formula, space group, system, functional, remark, result, measured
HgO2, Pa-3, at 5 GPa, BEEF-vdW, without LO-TO splitting, highest Γ-point phonon frequency 768 cm⁻¹, -
Sn3Pt2Sc3, "P-62m, #189", -, AM05, -, electronic density of states near the Fermi level (within about 0.2 eV) 0.480 states/eV per atom, -
SrAsH, "P21/m, #11", -, PET-OMat-S (machine-learned potential), -, bulk elastic modulus 33 GPa, -
AgBaO2, "Cmcm, #63", -, HSE06, -, electronic density of states near the Fermi level (within about 0.2 eV) 0.301 states/eV per atom, -
AlAgSiS4, "I-4, #82", -, r²SCAN, -, calculated band gap E_g 2.97 eV, -
LiSbSe2, R-3m, -, B1WC, -, calculated band gap E_g 1.19 eV, -
Ir3YB2, "P6/mmm, #191", -, r²SCAN, -, V/N 13.4 A^3/atom, Ir3YB2 (C2/m): volume 13.18 Å³/atom (diffraction)
ZnRuPtZr, "F-43m, #216", -, PBEsol+DMFT, -, largest local d moment surviving at long times in the paramagnet 0.052 μ_B; instantaneous d-shell moment (maximum over sites) 1.412 μ_B; quasiparticle mass renormalisation 1.065, -
TiAl3, P4/mmm, -, HSE06, -, V/N 16.3 A^3/atom, -
χ-Co3W, -, -2% biaxial strain in the (0001) plane, PBEsol+SOC, -, net magnetization 0.19 μB/atom, -
PbAs2Te4, "R-3m, #166", -, rVV10, -, bulk elastic modulus 40 GPa, -
V2SiSb3, "P-4m2, #115", -, r2SCAN-L, -, E_f 0.04 eV per atom, -